Simulation summary

ZnAl2 (space group P-3m1), neutral C_i center, supercell size: 24 atoms, chemical potential limit: Zn-rich / LDA (remark: doubtful) / E_f 1.49 eV
hafnium germanate (space group Cmmm) / LDA / volume 10.7 Å³/atom; vs experiment: HfGeO4 (I41/a): volume 10.34 Å³/atom (diffraction)
B1 niobium(IV) carbide / PBE / DOS within ~0.2 eV of EF 0.371 states/eV per atom / average vF 8.022 10⁵ m/s
nickel monosilicide, (001) thin film, ~11 Å thick / PBE / DOS within ~0.2 eV of EF 0.407 states/eV per atom